MACE-MPA-0 (machine-learned potential) gives NiFeB2 (010) (Amm2, No. 38) (7.3 Å thick film) a surface formation energy of 2.67 J/m^2.
LDA predicts that TiSeTe (R3m) (remark: doubtful: it includes the strain energy of another functional's geometry) has a ΔH_f of -0.82 eV atom⁻¹.
r2SCAN+rVV10 gives a sheet of BiSbSe3 (Cm) (1 layer) (remark: doubtful) an EA of 4.91 eV.
GGA-PBE gives neutral V_{S} (next to 3 Nb) in MoNbSe2S2 (P3m1, No. 156) (24-atom cell, chemical potentials of the pure elements) (remark: doubtful: it includes the strain energy of another functional's geometry) a formation enthalpy of 2.50 eV.
vdW-DF-C09 predicts that NbS2 (001) (P4_2/mnm, No. 136) (6.6 Å thick film) has a vacuum work function of 5.03 eV.
GGA-PBEsol predicts that neutral v_{O} (next to 2 Ti and 1 V) in VTiO4 (Cmmm, No. 65) (24-atom simulation cell) (remark: doubtful: the average over energy may be far from the value at the Fermi level itself, and can even change the other way) has an electronic density of states near the Fermi level (within about 0.4 eV) of 0.482 states/eV per atom and a spin polarization P close to the Fermi level of 79.79 %.
GGA-PBE predicts that B_{C} in B1 SiC (substitution level 1/27) (remark: doubtful: it includes the strain energy of another functional's geometry) has a substitution energy E_sub of 0.97 eV.
In experiments on WTe2 (1T' monolayer, Pmn21), the band gap is 0.06 eV (monolayer, film, ARPES). GGA-PBE gives a two-dimensional crystal of 2H-WTe2 (P6_3/mmc, No. 194) (number of layers: 3) a theoretical bandgap energy of 0.93 eV.
optB88-vdW gives alpha-Zr (0001) (12.8 Å thick film) an electronic density of states near the Fermi level (within about 0.2 eV) of 1.252 states/eV per atom.
GGA-PBE predicts that the (100) surface of MnP-type VAs (Pnma) (11.7 Å film) has an average nearest-neighbor distance of 2.466 Å, a film thickness measured between the outermost atomic centers of 10.92 Å and a minimum distance between any two atoms of 2.410 Å.
GGA-PBEsol gives neutral H_{i} in NiP2O6 (P-31m, No. 162) (27-atom simulation cell) (remark: not the ground state) a greatest distance moved by any host atom of 0.126 Å.
RPBE gives AlIn3N2As2 (P3m1) (remark: doubtful: it includes the strain energy of another functional's geometry) an Al2NAs–In2NAs mixing energy (P3m1 endmembers as reference) of 102.2 meV per atom.
r2SCAN+rVV10 gives TiS (11-20) (P-6m2, No. 187) (9.8 Å thick film) an electronic density of states near the Fermi level (within about 0.2 eV) of 0.548 states/eV per atom.
GGA-PBEsol gives the (110) surface of Y2ScInN4 (P4mm) (9.5 Å film) a surface formation energy of 0.98 J/m^2.
GGA-PBE gives MoZrN2 (11-20) (P-6m2, No. 187) (5.9 Å thick film) an electronic density of states near the Fermi level (within about 0.2 eV) of 0.693 states/eV per atom.
GGA-PBEsol predicts that LiInO (P4/mmm, No. 123) has an electronic density of states near the Fermi level (within about 0.2 eV) of 0.160 states/eV per atom.